| crystal | symmetry | case | method | remark | result | experiment |
|---|---|---|---|---|---|---|
| trigonal BaSrAl<sub>2</sub>Ga<sub>2</sub>O<sub>8</sub> | P-3 | +0.5% biaxial strain in the (0001) plane | DD-RSH-CAM | - | calculated direct band gap 7.450 eV | - |
| GaAl3N4 | Amm2 | -1% biaxial strain in the (001) plane | HSEsol | - | calculated direct band gap 4.441 eV | Al0.75Ga0.25N (alloy, wurtzite, P63mc): band gap = 5.25 eV (film, 300 K, deep-UV photoluminescence) |
| trigonal Ca<sub>3</sub>S<sub>2</sub>Te | P-3m1 | -2.25% biaxial strain in the (0001) plane, other dimensions held | r2SCAN meta-GGA | - | calculated direct band gap 2.297 eV | - |
| trigonal BeZnTe<sub>2</sub> | P3m1 | -2.25% biaxial strain in the (0001) plane | M05 | - | calculated direct band gap 3.582 eV | - |
| trigonal InAlAsSb | P3m1 | - | HSE06 hybrid DFT | - | calculated direct band gap 0.621 eV | - |
| rhombohedral Na<sub>2</sub>TlInF<sub>6</sub> | R3 | - | DFT (PBEsol) | - | calculated direct band gap 4.062 eV | - |
| tetragonal AuAlTe<sub>2</sub> | I-42d | - | DFT-LDA | doubtful: the gap is so narrow that the bands may be crossed or inverted | calculated direct band gap 0.087 eV | - |
| CO2 | R-3m | at 6 GPa | HSE06+D3 | - | calculated direct band gap 9.374 eV | - |
| orthorhombic CaGa<sub>2</sub>O<sub>4</sub> | Cmcm | on the lattice of CaIn2O4 | HSE06 hybrid DFT | - | calculated direct band gap 2.850 eV | - |
| stannite Cu<sub>2</sub>CdSnSe<sub>4</sub> | - | -2.4% biaxial strain in the (100) plane | HSE06 hybrid DFT | - | calculated direct band gap 0.680 eV; strain energy E<sub>s</sub> 5.894 meV atom⁻¹; ⟨σ<sub>∥</sub>⟩ (tension positive) -1.576 GPa | unstrained Cu2CdSnSe4 (tetragonal, I-42m): band gap = 0.96 eV |
| tetragonal BaMgPF | P4/nmm | - | N12-SX | - | calculated direct band gap 2.318 eV | - |
| BaO3 | Aea2 | at 7.5 GPa | HSE06 hybrid DFT | - | calculated direct band gap 4.947 eV | - |
| MgIn2SnAs4 | I-42m | +1% biaxial strain in the (001) plane | HSE06 hybrid DFT | - | calculated direct band gap 0.741 eV; strain energy E<sub>s</sub> 1.289 meV atom⁻¹; ⟨σ<sub>∥</sub>⟩ (tension positive) 0.728 GPa | - |
| rhombohedral Mg<sub>2</sub>Cd<sub>2</sub>S<sub>3</sub>Se | R3m | - | HSE06 hybrid DFT | - | calculated direct band gap 2.260 eV | - |
| O3-NaCoO<sub>2</sub> | - | +2% biaxial strain in the (0001) plane, other dimensions held | DFT-LDA | - | calculated direct band gap 0.869 eV | - |
| La2ScInO6 | R-3 | on the lattice of La2AlInO6 | SCAN | - | calculated direct band gap 5.175 eV | - |
| InSnS3 | P-31m | - | GW (G₀W₀@HSE06) | - | calculated direct band gap 2.158 eV | - |
| B5N2P2As | I-4m2 | at 5 GPa | HSE06 hybrid DFT | - | calculated direct band gap 1.049 eV | - |
| sanmartinite (ZnWO<sub>4</sub>) | - | -1% uniaxial strain along [010] | r2SCAN meta-GGA | - | calculated direct band gap 3.347 eV | - |
| RbKZnSn | P21/m | +3.6% biaxial strain in the (001) plane | DD-r2SCANH | doubtful: the k-points may have missed a band edge, or a crossing of bands | calculated direct band gap 1.227 eV | - |
| beta-Ga2O3 | C2/m | +2% uniaxial strain along [010], other dimensions held | GW (G₀W₀@r2SCAN) | - | calculated direct band gap 4.335 eV | unstrained Ga2O3 (β, C2/m): smallest direct gap = 4.9 eV (ARPES) |
| rhombohedral AgIn<sub>2</sub>BiI<sub>6</sub> | R3 | - | HISS | - | calculated direct band gap 2.407 eV; elastic stiffness coefficient c<sub>11</sub> 23.79 GPa; elastic stiffness coefficient c<sub>12</sub> 18.88 GPa; elastic stiffness coefficient c<sub>13</sub> 13.20 GPa; elastic stiffness coefficient c<sub>33</sub> 19.54 GPa; elastic stiffness coefficient c<sub>44</sub> 3.22 GPa | - |
| tetragonal Li<sub>2</sub>RaGeSe<sub>4</sub> | I-42m | +0.8% biaxial strain in the (001) plane | DFT (PBEsol) | - | calculated direct band gap 1.316 eV | - |
| Al$_{2}$GaInN$_{4}$ | C2/m, No. 12 | under 5 GPa pressure | r2SCAN meta-GGA | - | calculated direct band gap 2.949 eV | - |
| 3R-CuInO<sub>2</sub> | - | -1.5% uniaxial strain along [11-20] | HSE06 hybrid DFT | - | calculated direct band gap 2.651 eV; strain energy E<sub>s</sub> 1.473 meV atom⁻¹; σ<sub>uniaxial</sub> (tensile > 0) -2.308 GPa | - |
| tetragonal BaWSe<sub>4</sub> | I4<sub>1</sub>/a | - | HSE06 hybrid DFT | - | calculated direct band gap 1.752 eV | - |
| AlB2P2Sb | P3m1 | - | DFT-LDA | - | calculated direct band gap 0.616 eV | - |
| orthorhombic Ba<sub>6</sub>ZrSe<sub>5</sub>S<sub>3</sub> | Fmm2 | - | HSE06 hybrid DFT | - | calculated direct band gap 2.897 eV | - |
| Na2CaSiSe4 | I-42m | - | HSEsol | - | calculated direct band gap 3.008 eV | - |
| HfZr4S3Se7 | P3m1 | +2% uniaxial strain along [11-20] | HSE06+D3(BJ) | - | calculated direct band gap 1.508 eV | - |
| tetragonal In<sub>4</sub>PAs<sub>2</sub>Sb | I-42m | - | LMBJ | - | calculated direct band gap 0.581 eV | - |
| trigonal BeS | P-3m1 | -3% biaxial strain in the (0001) plane | DD-PBE0 | - | calculated direct band gap 6.566 eV | - |